First-principles data

crystal  symmetry  case  method  cell volume per atom [Å³ per atom]  measured
cubic perovskite NbSrO3  No. 221  -  DFT-LDA  13.0  NbSrO3 (Pnma): volume = 13.07 Å³/atom (diffraction)
2H-CuGaO2  P63/mmc  +1.5% biaxial strain in the (0001) plane  PET-MAD-S 1.6 (machine-learned potential)  11.2  unstrained CuGaO2 (R-3m): volume = 11.32 Å³/atom (diffraction)